HfSSe, 2D slab, isotropic in-plane strain of +0.75%
functional: DFT-LDA
remark: without LO-TO splitting
highest zone-center phonon frequency: 309 cm⁻¹

zinc-blende GaAs (F-43m)
functional: optB88-vdW
remark: without LO-TO splitting
highest zone-center phonon frequency: 252 cm⁻¹
experiment: highest zone-centre phonon = 269.1 cm⁻¹ (polycrystal, 295 K, micro-Raman)

ZrS2 (zirconium disulfide) (Pca21, No. 29), uniaxial [100] strain of -0.75%
functional: GGA-PBEsol
remark: without LO-TO splitting
highest zone-center phonon frequency: 380 cm⁻¹
experiment: unstrained ZrS2 (1T trigonal, P-3m1): highest zone-centre phonon = 334 cm⁻¹ (300 K, micro-Raman spectroscopy)

IrBr3 (iridium(III) bromide), 2D slab
functional: PET-OMat-S (machine-learned potential)
remark: without LO-TO splitting
highest zone-center phonon frequency: 216 cm⁻¹

MoS2Se2W (P-6m2, No. 187), +1% (0001) biaxial strain
functional: PBE+D3(BJ)
remark: without LO-TO splitting
highest zone-center phonon frequency: 419 cm⁻¹

ScF3 (scandium fluoride) (P-3m1, No. 164), at 12 GPa
functional: DFT-LDA
remark: doubtful; without LO-TO splitting
highest zone-center phonon frequency: 554 cm⁻¹
experiment: ScF3 (Pm-3m) at ambient pressure: highest zone-centre phonon = 520 cm⁻¹ (powder, infrared absorption band)

L12 titanium trialuminide
functional: PET-MAD-S 1.6 (machine-learned potential)
remark: without LO-TO splitting
highest zone-center phonon frequency: 363 cm⁻¹

TaSbO5 (Pm), -4.5% biaxial strain in the (001) plane, other dimensions held
functional: GGA-PBEsol
remark: without LO-TO splitting
highest zone-center phonon frequency: 933 cm⁻¹